Simulation summary

* rutile SnO2 in P42/mnm, -1.5% biaxial strain in the (001) plane: PW91 (remark: without LO-TO splitting) maximum zone-center phonon frequency (no LO-TO splitting) 725 cm^-1 [experiment: unstrained SnO2 (P42/mnm): highest zone-centre phonon 781 cm⁻¹ (Raman)]
* ordered In0.5Ga0.5S in R3m: LDA (remark: without LO-TO splitting) maximum zone-center phonon frequency (no LO-TO splitting) 335 cm^-1
* BiBPAs in R3m: PBEsol (remark: without LO-TO splitting) maximum zone-center phonon frequency (no LO-TO splitting) 581 cm^-1
* YGa2N3 in Cm: PET-MAD-S 1.6 (machine-learned potential) (remark: without LO-TO splitting) maximum zone-center phonon frequency (no LO-TO splitting) 699 cm^-1
* CoNiF4 in Cmmm: PET-OMat-S (machine-learned potential) (remark: without LO-TO splitting) maximum zone-center phonon frequency (no LO-TO splitting) 496 cm^-1
* SnZnTe2 in I4/mcm: PET-OMAD-S (machine-learned potential) (remark: without LO-TO splitting) maximum zone-center phonon frequency (no LO-TO splitting) 128 cm^-1
* SrCl2 in Pnnm: WC (remark: without LO-TO splitting) maximum zone-center phonon frequency (no LO-TO splitting) 228 cm^-1
* LiCr3O8 in Pnnm: PET-OMat-S (machine-learned potential) (remark: not the ground state; without LO-TO splitting) maximum zone-center phonon frequency (no LO-TO splitting) 1030 cm^-1
* CuPt-ordered Ga0.5Al0.5As, P = 1 GPa: r2SCAN (remark: without LO-TO splitting) maximum zone-center phonon frequency (no LO-TO splitting) 369 cm^-1
* Ag4OI2 in I4/mmm: PBEsol (remark: without LO-TO splitting) maximum zone-center phonon frequency (no LO-TO splitting) 432 cm^-1
* Zn6S2Se3Te in Cm: Stillinger-Weber (force field) (remark: without LO-TO splitting) maximum zone-center phonon frequency (no LO-TO splitting) 437 cm^-1
* HfZrN in Cmmm: r2SCAN (remark: without LO-TO splitting) maximum zone-center phonon frequency (no LO-TO splitting) 554 cm^-1
* alpha-cristobalite silicon(IV) oxide in P41212: PBEsol (remark: without LO-TO splitting) maximum zone-center phonon frequency (no LO-TO splitting) 1185 cm^-1 [experiment: highest zone-centre phonon 1196 cm⁻¹ (powder, infrared spectroscopy)]
* CuGa5Se8 in F-43m, fixed CuAl5Se8 cell: r2SCAN (remark: without LO-TO splitting) maximum zone-center phonon frequency (no LO-TO splitting) 263 cm^-1
* wurtzite gallium monoarsenide in P63mc, under biaxial strain of +3% in the (0001) plane, other dimensions fixed: Tersoff (force field) (remark: without LO-TO splitting) maximum zone-center phonon frequency (no LO-TO splitting) 325 cm^-1 [experiment: GaAs (P63mc): highest zone-centre phonon 267 cm⁻¹ (nanostructure, Raman scattering at room temperature)]
* ordered Sc0.8Al0.2N in C2/m: PBE (remark: without LO-TO splitting) maximum zone-center phonon frequency (no LO-TO splitting) 640 cm^-1